Computed values

Task: estimate the r²SCAN result for beta-quartz SiO₂ (remark: doubtful: it includes the strain energy of another functional's geometry).
Answer: energy relative to the Ima2 structure -7.42 meV/atom

Task: estimate the rSCAN result for Mo (Im-3m).
Answer: density of states within about 0.2 eV of the Fermi level 0.580 states/eV per atom and mean Fermi velocity 8.216 10⁵ m/s

Task: estimate the GGA-PBEsol result for cubic Rb2SiF6 (Fm-3m) (-0.5% uniaxial strain along [001]).
Answer: mean electron mass 0.53 m_e

Task: estimate the revTPSS result for ordered GeS₀.₅Se₀.₅ (Pmn2₁).
Answer: hole mass (harmonic mean over directions) 0.358 m_e

Q: What does GGA-PBEsol give for elpasolite AgCs₂SbCl₆?
A: The mean electron mass is 0.35 m_e.

Task: estimate the PET-OMAD-S (machine-learned potential) result for Ba10N5ClBr4 (R-3m) (+0.75% uniaxial strain along [11-20]).
Answer: volume 28.2 Å³/atom

Task: estimate the DFT-LDA result for PbMgSSe (P3m1).
Answer: volume 29.9 Å³/atom

Q: What does GGA-PBEsol give for YIn3Si2 (P6/mmm) (remark: doubtful)?
A: The lattice constant a is 5.765 Å.

Q: What does Tersoff (force field) give for SiC (I-4m2) (+2% (001) biaxial strain)?
A: The energy relative to the unstrained cell is 7.670 meV/atom and the mean in-plane stress, positive in tension is 5.684 GPa.

Q: What does PBE0 give for pre-perovskite TiPbO₃?
A: The calculated smallest direct gap is 4.091 eV.

Q: What does GGA-PBE give for LiNa₅F₆ (C2/m) (uniaxial [100] strain of -1.5%)?
A: The energy relative to the unstrained cell is 0.803 meV/atom and the uniaxial stress, positive in tension is -1.128 GPa.

Task: estimate the vdW-DF-cx result for Ta (Fm-3m).
Answer: volume 18.4 Å³/atom
When Ta (P-421m) is measured, the volume is 18.44 Å³/atom (295 K, diffraction).

Q: What does rigid-ion Morse (force field) give for ordered Mg₀.₁₂₅Zn₀.₈₇₅O (P3m1) (-3% (0001) biaxial strain)?
A: The energy relative to the unstrained cell is 13.37 meV/atom and the mean in-plane stress, positive in tension is -6.394 GPa.

Task: estimate the GGA-PBEsol result for Pd₃TeSe₅ (P31m).
Answer: density of states within about 0.2 eV of the Fermi level 0.401 states/eV per atom

Task: estimate the GGA-PBE result for GaAlIn₂As₄ (Pm).
Answer: energy of formation -0.30 eV/atom

Task: estimate the HSE06@PBE result for InS (Pnnm) (initial symmetry Pnnm).
Answer: calculated band gap 2.14 eV
Measurements on it find a band gap of 2.07 eV (β, orthorhombic, indirect).

Q: What does GGA-PBE give for Ru₂PbCaO₆ (I-42m)?
A: The net moment is 0.34 μB/atom.

Q: What does WC give for AgCuCo₂Nb₂ (Pmma) (+4.5% [100]/[010] shear strain)?
A: The density of states within about 0.4 eV of the Fermi level is 1.289 states/eV per atom, the spin polarisation near the Fermi level is -2.96 % and the largest spin moment on one atom is 0.523 μB.

Task: estimate the GGA-PBE result for a 2D sheet of TiSe₂ (under an in-plane biaxial strain of -0.5%).
Answer: mean distance to the nearest neighbour 2.562 Å, height between the outermost atoms 3.118 Å, shortest distance from Ti to its first shell of neighbours 2.562 Å and longest distance from Ti to its first shell of neighbours 2.562 Å

Task: estimate the GGA-PBEsol result for ScLuSi₂O₇ (C2) (+1.5% (001) biaxial strain) (remark: doubtful).
Answer: hole mass (harmonic mean over directions) 2.442 m_e

Task: estimate the HSE06@PBE result for antifluorite Li₂Te (Fm-3m) (at 6 GPa).
Answer: calculated band gap 2.87 eV

Q: What does GGA-PBEsol give for Zn₂Cd₂S₃Se (P3m1) (uniaxial [1-100] strain of +1.2%)?
A: The lattice constant a is 4.006 Å, the lattice constant c is 13.23 Å, the density is 4.835 g/cm³, the mean distance to the nearest neighbour is 2.407 Å, the shortest distance from Zn to its first shell of neighbours is 2.318 Å and the longest distance from Zn to its first shell of neighbours is 2.436 Å.

Q: What does HSE06@PBE give for Sn3PtS6Se2 (Cm) (at 2 GPa)?
A: The calculated band gap is 1.38 eV.

Q: What does SevenNet-l3i5 (machine-learned potential) give for CuMnAs (Pmm2) (+0.5% biaxial strain in the (001) plane)?
A: The energy relative to the unstrained cell is 0.230 meV/atom and the mean in-plane stress, positive in tension is 0.498 GPa.

Q: What does revPBE+D3(BJ) give for wurtzite AlP (P63mc) (+2% biaxial strain in the (0001) plane, other dimensions held) (remark: without LO-TO splitting)?
A: The top optical phonon is 429 cm-1.

Task: estimate the r²SCAN result for WVNb₃C₅ (R3m).
Answer: density of states within about 0.2 eV of the Fermi level 0.453 states/eV per atom

Q: What does DFT-LDA give for CdPbSeTe (R3m) (remark: without LO-TO splitting)?
A: The top optical phonon is 135 cm-1.

Q: What does rev-vdW-DF2 give for WMoSe₂Te₂ (P-6m2)?
A: The mean electron mass is 0.70 m_e.

Q: What does GGA-PBEsol give for ordered SnSe₀.₂₅Te₀.₇₅ (P4/mmm) (-3% (001) biaxial strain)?
A: The calculated band gap is 0.00 eV.

Q: What does GGA-PBEsol give for NdBa₂SbO₆ (R-3) (uniaxial [0001] strain of -1.2%)?
A: The lattice constant a is 6.076 Å, the lattice constant c is 14.51 Å, the density is 6.836 g/cm³, the mean distance to the nearest neighbour is 2.189 Å, the shortest distance from Ba to its first shell of neighbours is 2.785 Å and the longest distance from Ba to its first shell of neighbours is 3.299 Å.

Q: What does GGA-PBEsol give for MnCuO₂ (P-1) (+2.4% (100) biaxial strain)?
A: The mean electron mass is 0.89 m_e.

Q: What does rev-vdW-DF2 give for GaSbBN₃ (P3m1) (constrained to the GaAlBN₃ lattice)?
A: The density of states within about 0.4 eV of the Fermi level is 0.110 states/eV per atom.